Simulation summary

- NiCu2Al (Cmmm), +1.5% biaxial strain parallel to (010): PBE a-axis length 5.161 angstrom, b lattice parameter 6.946 angstrom, lattice parameter c 2.757 angstrom, crystal density 7.151 g/cm³, mean nearest-neighbour distance 2.565 angstrom, shortest center-to-vertex distance in the Al coordination polyhedron 2.565 angstrom
- rock-salt GeS (Fm-3m): r2SCAN a-axis length 5.387 angstrom, crystal density 4.447 g/cm³, mean nearest-neighbour distance 2.694 angstrom [experiment: GeS (amorphous): density 3.31 g/cm³ (red-brown form, specific gravity)]
- AsRuO3 (R3m), -0.8% biaxial strain in the (0001) plane: LDA a-axis length 5.487 angstrom, lattice parameter c 7.152 angstrom, crystal density 5.983 g/cm³, mean nearest-neighbour distance 1.882 angstrom, shortest center-to-vertex distance in the Ru coordination polyhedron 1.971 angstrom, longest Ru–X distance (X = first-shell neighbor) 2.038 angstrom
- Nb2CN (R-3m), -1.5% biaxial strain parallel to (10-10): PBEsol a-axis length 3.142 angstrom, lattice parameter c 15.10 angstrom, crystal density 8.281 g/cm³, mean nearest-neighbour distance 2.170 angstrom, shortest center-to-vertex distance in the N coordination polyhedron 2.239 angstrom, longest N–X distance (X = first-shell neighbor) 2.260 angstrom
- Sn2GeSeTe2 (P3m1), +0.5% biaxial strain parallel to (0001): PBEsol a-axis length 4.284 angstrom, lattice parameter c 10.58 angstrom, crystal density 6.364 g/cm³, mean nearest-neighbour distance 2.937 angstrom, shortest center-to-vertex distance in the Te coordination polyhedron 2.892 angstrom, longest Te–X distance (X = first-shell neighbor) 3.232 angstrom
- SrLaVO4 (Aem2): PBE+U a-axis length 5.692 angstrom, b lattice parameter 5.547 angstrom, lattice parameter c 12.52 angstrom
- W2MoN3 (P3m1): PBE a-axis length 2.930 angstrom, lattice parameter c 19.18 angstrom, crystal density 11.78 g/cm³, mean nearest-neighbour distance 1.997 angstrom, shortest center-to-vertex distance in the Mo coordination polyhedron 1.983 angstrom, longest Mo–X distance (X = first-shell neighbor) 2.060 angstrom
- HfPtSe4 (C2/m), +2.4% biaxial strain parallel to (100): PBE+D3(BJ) a-axis length 13.01 angstrom, b lattice parameter 3.803 angstrom, lattice parameter c 6.275 angstrom, crystal density 8.212 g/cm³, mean nearest-neighbour distance 2.585 angstrom, shortest center-to-vertex distance in the Se coordination polyhedron 2.566 angstrom
- In4TeSeS2 (P3m1), +3% biaxial strain parallel to (0001): PBE+D3(BJ) a-axis length 4.154 angstrom, lattice parameter c 32.34 angstrom, crystal density 5.015 g/cm³, mean nearest-neighbour distance 2.675 angstrom, shortest center-to-vertex distance in the In coordination polyhedron 2.595 angstrom, longest In–X distance (X = first-shell neighbor) 2.822 angstrom
- Ca4Al2Mn2O11 (P4/mmm): PBE (remark: not the ground state) a-axis length 5.272 angstrom, lattice parameter c 7.559 angstrom, crystal density 3.952 g/cm³, mean nearest-neighbour distance 1.988 angstrom
- RuCo4Si10 (Immm), +1.5% biaxial strain parallel to (001): PBE a-axis length 3.864 angstrom, b lattice parameter 5.584 angstrom, lattice parameter c 18.69 angstrom, crystal density 5.088 g/cm³, mean nearest-neighbour distance 2.335 angstrom, shortest center-to-vertex distance in the Co coordination polyhedron 2.322 angstrom
- SnReS4 (P-6m2): rev-vdW-DF2 a-axis length 3.431 angstrom, lattice parameter c 11.84 angstrom, crystal density 5.958 g/cm³, mean nearest-neighbour distance 2.506 angstrom
- Sc2Co2Ni (Cmce): PBE a-axis length 4.797 angstrom, b lattice parameter 8.786 angstrom, lattice parameter c 7.169 angstrom
- γ-Y2Si2O7 (P21/c), -0.75% biaxial strain in the (001) plane: PBEsol a-axis length 4.672 angstrom, b lattice parameter 10.74 angstrom, lattice parameter c 5.615 angstrom, crystal density 4.103 g/cm³, mean nearest-neighbour distance 1.742 angstrom, shortest center-to-vertex distance in the O coordination polyhedron 1.629 angstrom [experiment: unstrained Y2Si2O7 (γ, P21/c): density 4.04 g/cm³ (theoretical density)]
- PbSnO2 (P4mm), uniaxially strained by +1% along [110]: rev-vdW-DF2 a-axis length 3.940 angstrom, lattice parameter c 4.909 angstrom, crystal density 7.798 g/cm³, mean nearest-neighbour distance 2.264 angstrom, shortest center-to-vertex distance in the Sn coordination polyhedron 2.230 angstrom, longest Sn–X distance (X = first-shell neighbor) 2.230 angstrom
- MoSeTe, sheet: PBEsol a-axis length 3.376 angstrom, mean nearest-neighbour distance 2.583 angstrom, geometric thickness (center to center of the outermost atoms) 3.468 angstrom
- NiCu (P-6m2), -2% biaxial strain parallel to (0001): PBEsol (remark: doubtful) a-axis length 2.425 angstrom, lattice parameter c 20.77 angstrom, crystal density 9.594 g/cm³, mean nearest-neighbour distance 2.425 angstrom, shortest center-to-vertex distance in the Cu coordination polyhedron 2.425 angstrom, longest Cu–X distance (X = first-shell neighbor) 2.549 angstrom
- B6N5As (Cm): r2SCAN a-axis length 10.08 angstrom, b lattice parameter 2.687 angstrom, lattice parameter c 6.534 angstrom, crystal density 4.099 g/cm³, mean nearest-neighbour distance 1.606 angstrom, β (conventional cell) 106.2 deg
- Ni4MgGe (P-6m2), at p = 10 GPa: PBEsol a-axis length 3.977 angstrom, lattice parameter c 4.871 angstrom, crystal density 8.254 g/cm³, mean nearest-neighbour distance 2.334 angstrom, shortest center-to-vertex distance in the Mg coordination polyhedron 2.296 angstrom, longest Mg–X distance (X = first-shell neighbor) 2.605 angstrom
- BaFe9Sn4 (I4/mcm): PBE a-axis length 8.695 angstrom, lattice parameter c 12.43 angstrom
- marcasite-type RuTe2 (Pnnm), uniaxially strained by +2.4% along [100]: PBE a-axis length 5.494 angstrom, b lattice parameter 6.463 angstrom, lattice parameter c 4.043 angstrom, crystal density 8.242 g/cm³, mean nearest-neighbour distance 2.666 angstrom, shortest center-to-vertex distance in the Te coordination polyhedron 2.666 angstrom [experiment: RuTe2 (Pnnm): a = 5.292, b = 6.404, c = 4.012 Å (on the paper's own axes); unstrained RuTe2 (pyrite, Pa-3): density 9.066 g/cm³]
- Al3PAs2 (P3m1), +2.4% biaxial strain parallel to (0001): PBEsol a-axis length 4.062 angstrom, lattice parameter c 9.595 angstrom, crystal density 3.170 g/cm³, mean nearest-neighbour distance 2.430 angstrom, shortest center-to-vertex distance in the As coordination polyhedron 2.460 angstrom, longest As–X distance (X = first-shell neighbor) 2.478 angstrom
- AlInGa4N6 (Cm): PBE a-axis length 5.652 angstrom, b lattice parameter 9.785 angstrom, lattice parameter c 5.297 angstrom, crystal density 5.722 g/cm³, mean nearest-neighbour distance 1.954 angstrom, β (conventional cell) 90.06 deg
- Ti3V3Sn5 (P63/mmc): PBE a-axis length 9.160 angstrom, lattice parameter c 5.685 angstrom